cubic GaCa₃ in Fm-3m, cubic by SevenNet-l3i5 (machine-learned potential) → softest optical mode frequency at q = 0 (negative if unstable) 23.24 cm^-1
monoclinic Al₆GaP₇ in Cm, monoclinic, -3% biaxial (010) strain at constant perpendicular cell length by MACE-MPA-0+D3(BJ) (machine-learned potential) → energy difference ΔE with respect to the unstrained lattice 28.15 meV/atom, mean in-plane stress σ∥ (positive = tensile) -7.931 GPa
orthorhombic Zn₂CdMgO₄ in Pmm2, orthorhombic by MACE-MPA-0 (machine-learned potential) → bulk modulus K 109 GPa
cubic SnAgSc₂ in F-43m, cubic, lattice parameters set to Li₂AgSn values by PBE → mean distance to the closest neighbouring atom 2.854 Å, mean Sc-site bond distance (CN = 8) 2.854 Å
Ge3Si3N8 in C2 by PET-OMAD-S (machine-learned potential) → VRH shear modulus G 119.0 GPa, Young's modulus (Voigt–Reuss–Hill average) 302.8 GPa
rhombohedral AlBAsSb in R3m, rhombohedral by PBE → bulk modulus K 77 GPa
trigonal Cd₂AsI in P3m1, trigonal, +4.5% shear, axes [0001] and [1-100] by PBE+D3(BJ) (remark: without LO-TO splitting) → ω_max(Γ) 207 cm^-1
L12 Pd3Pt in Pm-3m by PBE → bulk modulus K 189 GPa
trigonal Sn₃SSe₅ in P3m1, trigonal by SevenNet-0+D3(BJ) (machine-learned potential) (remark: without LO-TO splitting) → ω_max(Γ) 263 cm^-1
tetragonal VO₂ (vanadium(IV) oxide) in I4/m, tetragonal by r2SCAN → magnetic moment 0.3 μB per atom
rhombohedral AlP (aluminum monophosphide) in R-3m, rhombohedral by PBE+D3(BJ) → D_calc 2.312 g/cm3, mean distance to the closest neighbouring atom 2.299 Å, lattice parameter a 3.838 Å, c-axis length 19.57 Å, mean Al-site bond distance (CN = 4) 2.428 Å; vs experiment: AlP (cubic, F-43m): density = 2.4 g/cm³ (300 K)
rock-salt RbBr in Fm-3m by PBEsol → total (electronic + ionic) dielectric constant 5; vs experiment: static permittivity = 5 (rock salt)
tetragonal platinous sulfide, -2% (001) biaxial strain by optB88-vdW → volume 19 Å³/atom; vs experiment: unstrained PtS (P42/mmc): volume = 18.36 Å³/atom (diffraction)
tetragonal TiZrSr₂O₆ in I4/m, tetragonal, P = 8 GPa by rigid-ion Morse (force field) → volume 13 Å³/atom
GeTiO4 in Cmmm by PBE → elastic Debye temperature θD 736.6 K
PbSi5N8 in R-3m, +4.5% biaxial strain in the (0001) plane by GFN1-xTB (tight binding) → energy difference ΔE with respect to the unstrained lattice 51.89 meV/atom, mean in-plane stress σ∥ (positive = tensile) 17.66 GPa
Cr3FeO6 in R3, -2% biaxial strain in the (0001) plane by PBE (remark: doubtful) → largest single-site spin moment (m_max) 3.760 μB, energy difference ΔE with respect to the unstrained lattice 7.137 meV/atom
hexagonal NbGd₃Sb₅ in P6₃/mcm, hexagonal by PBE+U → lattice parameter a 9.325 Å, c-axis length 6.220 Å
MoSe₂ (molybdenum(IV) selenide), 2D sheet, lattice parameters set to MoS₂ values by PBEsol (remark: without LO-TO splitting) → ω_max(Γ) 363 cm^-1
ottemannite ditin trisulfide, +2.25% shear, axes [010] and [001] by TASK → computed band gap 1.0 eV; vs experiment: unstrained Sn2S3 (Pnma): band gap = 1.09 eV
orthorhombic Ti₇ZrSi₈ in Pmmm, orthorhombic by PBE → computed band gap 0.0 eV
tetragonal RbCs₂I₃ in I4/mmm, tetragonal by PBE+D3(BJ) → hole effective mass mh* harmonically averaged over directions 1.259 m₀
tetragonal germanium oxide by LDA → computed band gap 1.7 eV; vs experiment: band gap = 4.68 eV (rutile)
orthorhombic AlMnZr in Amm2, orthorhombic by PBE → volume 16 Å³/atom